DFT results

Au2ZnAt4 (space group P-42m), zinc-site indium, 1 in 4 by DFT (r2SCAN) → calculated largest eigenvalue gap in the neighborhood of the Fermi level 0.482 eV, calculated highest occupied to lowest unoccupied eigenvalue gap 0.000 eV
Ni2GeO4 (space group Fd-3m), germanium-site lead, 1 in 4 by hybrid DFT (HSE06) → calculated largest eigenvalue gap in the neighborhood of the Fermi level 2.220 eV, calculated highest occupied to lowest unoccupied eigenvalue gap 2.220 eV, total spin magnetic moment of the cell 16 μB, largest local magnetic moment (spin contribution) 1.732 μB
CdHg4Te5 (space group I-4), neutral Te interstitial, 30-atom cell by hybrid DFT (HSE06) → calculated largest eigenvalue gap in the neighborhood of the Fermi level 0.601 eV, calculated highest occupied to lowest unoccupied eigenvalue gap 0.601 eV; vs observed: undoped CdHg4Te5 (alloy, F-43m): band gap = 0.15 eV (295 K, standard empirical value)
double perovskite Ca2AlTaO6, oxygen-site nitrogen (site 1 of 3), 1 in 24 by RS-DDH (remark: doubtful) → calculated largest eigenvalue gap in the neighborhood of the Fermi level 3.049 eV
SrBi2HfO6 (space group R3) by hybrid DFT (HSE06) → calculated largest eigenvalue gap in the neighborhood of the Fermi level 4.273 eV, calculated highest occupied to lowest unoccupied eigenvalue gap 4.273 eV
Bi3SbSe3 (space group P2_1/m), bismuth-site germanium (next to 1 Sb and 5 Se), 1 in 12 by DFT (r2SCAN) (remark: doubtful: the cells may differ in a second way, such as a distortion that only some of them made, so their differences needn't come from the stated change) → calculated largest eigenvalue gap in the neighborhood of the Fermi level 0.479 eV, calculated highest occupied to lowest unoccupied eigenvalue gap 0.000 eV
In5GaSe4S2 (space group P3m1) by r²SCAN+rVV10 → calculated largest eigenvalue gap in the neighborhood of the Fermi level 0.915 eV, calculated highest occupied to lowest unoccupied eigenvalue gap 0.915 eV
LuF3 (space group Pm-3m), neutral copper at an interstitial site, 32-atom cell by hybrid DFT (HSE06) → calculated largest eigenvalue gap in the neighborhood of the Fermi level 1.851 eV, calculated highest occupied to lowest unoccupied eigenvalue gap 1.563 eV, total spin magnetic moment of the cell 1 μB
Li2O (space group P42/mnm), N substituting for O, 1 in 8 by DFT (LDA) (remark: doubtful) → calculated largest eigenvalue gap in the neighborhood of the Fermi level 2.166 eV; vs observed: undoped Li2O (Fm-3m): optical gap = 6.6 eV (optical absorption)
kesterite Cu2ZnSnS4, zinc-site rhodium, 1 in 4 by hybrid DFT (HSE06) → calculated largest eigenvalue gap in the neighborhood of the Fermi level 0.265 eV, calculated highest occupied to lowest unoccupied eigenvalue gap 0.000 eV
CdGaNO (space group Pca2_1), gallium-site lead, 1 in 8 by PBEsol+D3(BJ) → calculated largest eigenvalue gap in the neighborhood of the Fermi level 0.233 eV, calculated highest occupied to lowest unoccupied eigenvalue gap 0.000 eV
Rb2CuAuCl6 (space group I4/mmm), neutral chlorine on the gold site, 40-atom cell by ωB97X (remark: doubtful) → calculated largest eigenvalue gap in the neighborhood of the Fermi level 4.098 eV, calculated highest occupied to lowest unoccupied eigenvalue gap 4.098 eV, largest local magnetic moment (spin contribution) 0.632 μB